DFT results

MgZn3O4 in P3m1 | LDA | hole mass (harmonic mean over directions): 0.752 m_e
Ga4P3As in P-4m2, tetragonal | r²SCAN+D3(BJ) | volume: 20.8 Å³ per atom
PdNi in Pmmn | PBEsol (remark: without LO-TO splitting) | highest zone-center phonon: 248 cm⁻¹
HfTiGe2Si2 in C2, monoclinic, +1.6% uniaxial strain along [001] | SCAN | density of states within about 0.2 eV of the Fermi level: 0.335 states/eV per atom
Al2AsSb in Pmn21, -4.5% uniaxial strain along [010], other dimensions held | HSE06 | computed band gap: 1.43 eV
B20 PtAl in P2_13, cubic, at 8 GPa | r2SCAN | lattice constant a: 4.820 Å | density: 13.18 g/cm³ | mean distance to the nearest neighbour: 2.575 Å | shortest distance from Pt to its first shell of neighbours: 2.575 Å | longest distance from Pt to its first shell of neighbours: 2.591 Å | change in volume: -3.518 %; vs measured: PtAl (P213) at ambient pressure: density 12.8 g/cm³ (X-ray); PtAl (cubic chiral B20 (FeSi type), P213) at ambient pressure: a = 4.864 Å (300 K, powder XRD)
orthorhombic barium hydride, +1.2% uniaxial strain along [100] | optB88-vdW | volume: 18.6 Å³ per atom; vs measured: unstrained BaH2 (Pnma): volume 18.54 Å³/atom (diffraction)
In2AlP2As in P3m1, trigonal, at 2 GPa | WC | computed band gap: 0.87 eV